tantalum carbide (TaC) in P63mc by PBEsol → N(E) within ~0.4 eV of E_F 0.351 states/eV per atom
GaInNAs in P3m1 by rSCAN → N(E) within ~0.4 eV of E_F 0.280 states/eV per atom
CoCuAl2 in P21 by PET-OMat-S (machine-learned potential) → formation enthalpy -0.37 eV/atom
InGaB2P2Sb2 in P3m1, 1 + 1 superlattice by PET-MAD-S 1.6 (machine-learned potential) → volume 20.4 Å3/atom
Ti2AlC MAX phase in P63/mmc by PBEsol → N(E) within ~0.4 eV of E_F 0.404 states/eV per atom
lithium tetraselenophosphate (Li3PSe4) in I-42m by PBE → calculated band gap 1.88 eV
indium(III) sulfide (In2S3), two-dimensional (2D) nanosheet by r2SCAN+D3(BJ) → CBM depth below vacuum 5.83 eV
LiBiTiSnO6 in R3, 1 + 1 superlattice by MACE-MPA-0 (machine-learned potential) → Voigt–Reuss–Hill shear modulus 51.75 GPa, Young's modulus (Voigt–Reuss–Hill average) 134.2 GPa, elastic modulus C11 199.5 GPa, elastic modulus C12 92.92 GPa, elastic modulus C13 60.65 GPa, elastic modulus C33 170.5 GPa
Sn2TeSe in P4/mmm by SevenNet-l3i5 (machine-learned potential) → formation enthalpy -0.33 eV/atom
SnGe3Te2Se2 in Pm by rev-vdW-DF2 → average distance between Te and its 3 nearest neighbours 2.849 Å
LiScSe2 in P-6m2 by PBE → orientationally averaged effective hole mass (harmonic average) 0.594 m_e
In2TeSe, two-dimensional (2D) nanosheet, two layers, turned 180°, Se over In by r2SCAN (remark: doubtful) → CBM depth below vacuum 4.09 eV
In3GaAs4 in R3m by PBEsol → volume 26.8 Å3/atom
Cr3Si-type Nb3Sb by PBE → formation enthalpy -0.29 eV/atom
fluorite-type cobalt disilicide in Fm-3m by r2SCAN → N(E) within ~0.4 eV of E_F 0.329 states/eV per atom
Sn2S2TeSe in P3m1, 1 + 1 superlattice by PBE+D3(BJ) → N(E) within ~0.4 eV of E_F 0.266 states/eV per atom, Voigt–Reuss–Hill shear modulus 14.92 GPa, Young's modulus (Voigt–Reuss–Hill average) 38.81 GPa, elastic modulus C11 81.09 GPa, elastic modulus C12 33.87 GPa, elastic modulus C13 17.66 GPa
tungsten disulfide (WS2), two-dimensional (2D) nanosheet, two layers, turned 180°, S over a hollow by revPBE → CBM depth below vacuum 3.72 eV
bismuth telluride (Bi2Te3), two-dimensional (2D) nanosheet, two layers, turned 180°, Te over Bi by HSE06@PBE (remark: doubtful) → CBM depth below vacuum 4.17 eV
Cs2V2I3Br3 in P-6m2, 1 + 1 superlattice by PBEsol → maximum local spin moment 2.478 μB
Cd2AsI, two-dimensional (2D) nanosheet, two layers, parallel, I over As by PBE+D3(BJ) → binding energy per unit area between the two layers 0.196 J/m²
BiSbSe3, two-dimensional (2D) nanosheet, two layers, parallel, Se over Sb by PBE+D4 → binding energy per unit area between the two layers 0.325 J/m²
Sr2SeS in P4/mmm, 1 + 1 superlattice by AM05 → orientationally averaged effective hole mass (harmonic average) 0.456 m_e
AlInGaSb3 in Pmn21, 2 + 2 superlattice by MACE-MPA-0 (machine-learned potential) → compression modulus 46 GPa
Cs4PdPtC4 in P-3m1, 2 + 2 superlattice by r2SCAN → volume 29.5 Å3/atom
gallium telluride (GaTe), two-dimensional (2D) nanosheet, two layers, parallel, Te over Ga by PBE+D3(BJ) → cell parameter a 4.079 Å, average nearest-neighbor distance ⟨d_NN⟩ 2.561 Å, thickness t measured between outermost atomic centres 13.29 Å, center-to-center interlayer distance 8.286 Å
Al2SeS, two-dimensional (2D) nanosheet, two layers, parallel, Se over a hollow by r2SCAN+D4 → CBM depth below vacuum 4.02 eV
InGaTe2, two-dimensional (2D) nanosheet, two layers, parallel, Te over Te by PBEsol+D4 (remark: doubtful) → valence band maximum below the vacuum level 5.03 eV
WSeTe, two-dimensional (2D) nanosheet, two layers, turned 180°, Se over a hollow by rev-vdW-DF2 → cell parameter a 3.420 Å, average nearest-neighbor distance ⟨d_NN⟩ 2.616 Å, thickness t measured between outermost atomic centres 10.45 Å, center-to-center interlayer distance 6.940 Å
smithsonite (zinc carbonate) in R-3c by MACE-MPA-0 (machine-learned potential) → formation enthalpy -1.58 eV/atom; vs measured: formation enthalpy = -194.2 kcal/mol (precipitated)
TiCo2Al in P4/mmm by PBE → formation enthalpy -0.54 eV/atom; vs measured: TiCo2Al (Fm-3m): formation enthalpy = -220 kJ/mol (powder, 298 K, high-temperature direct synthesis calorimetry)
WSiC2 in P63mc by PBEsol → N(E) within ~0.4 eV of E_F 0.390 states/eV per atom
HfTiNb2C2N2 in P3m1, 1 + 1 superlattice by AM05 → N(E) within ~0.4 eV of E_F 0.266 states/eV per atom